RPBE run on tetragonal LiScHfZrO6 (I-4, no. 82) finished: volume = 12.8 Å³/atom
PBEsol run on RbCdSb (P4/nmm), +2.4% biaxial strain in the (001) plane finished: volume = 33.9 Å³/atom
r2SCAN run on trigonal LaLuAl2O6 (P-3m1, no. 164) finished: volume = 12.4 Å³/atom
r2SCAN run on hexagonal rhenium (Re) (P63/mmc, no. 194), +3% uniaxial strain along [0001] finished: volume = 14.9 Å³/atom
PBEsol run on trigonal lanthanum yttrium oxide (LaYO3) (P3m1, no. 156), at 10 GPa finished: volume = 13.7 Å³/atom
BLYP run on tetragonal Sn2GeSi (P-4m2, no. 115) finished: volume = 31.3 Å³/atom
PET-OMat-S (machine-learned potential) run on ScRu2 (P63/mmc), +0.75% biaxial strain in the (10-10) plane finished: volume = 16.5 Å³/atom
PBE run on cubic NiTi2 (Fm-3m, no. 225) finished: volume = 16.7 Å³/atom; vs observed: NiTi2 (Fd-3m): volume = 14.94 Å³/atom (diffraction)
r2SCAN+rVV10 run on monoclinic Y3Sc2Ga3N8 (Cm, no. 8) finished: volume = 12.7 Å³/atom
PBEsol run on rhombohedral GeSi3C3Sn (R3m, no. 160), +0.5% uniaxial strain along [1-100] finished: volume = 13.9 Å³/atom
MACE-MPA-0 (machine-learned potential) run on orthorhombic SnSi2CGe2 (Imm2, no. 44), -1% biaxial strain in the (001) plane (remark: doubtful: it relaxed to a cell whose proportions differ from the given one's by over 8%) finished: volume = 19.3 Å³/atom
GFN1-xTB (tight binding) run on trigonal titanium(IV) sulfide (TiS2) (P-3m1, no. 164), -1.2% biaxial strain in the (0001) plane (remark: doubtful: it relaxed to a cell whose proportions differ from the given one's by over 8%) finished: volume = 17.0 Å³/atom; vs observed: unstrained TiS2 (P-3m1): volume = 18.96 Å³/atom (diffraction)
PBEsol run on monoclinic MgZn3O4 (Pm, no. 6) finished: volume = 11.8 Å³/atom
Stillinger-Weber (force field) run on rhombohedral Hg3Zn2SeTe4 (R3m, no. 160), -1% biaxial strain in the (0001) plane finished: volume = 29.8 Å³/atom
LDA run on FePd (Pm-3m), at 3 GPa (remark: not the ground state) finished: volume = 12.9 Å³/atom
rigid-ion Morse (force field) run on Ba2ZrTiO6 (Amm2), -1% uniaxial strain along [100] (remark: doubtful) finished: volume = 13.8 Å³/atom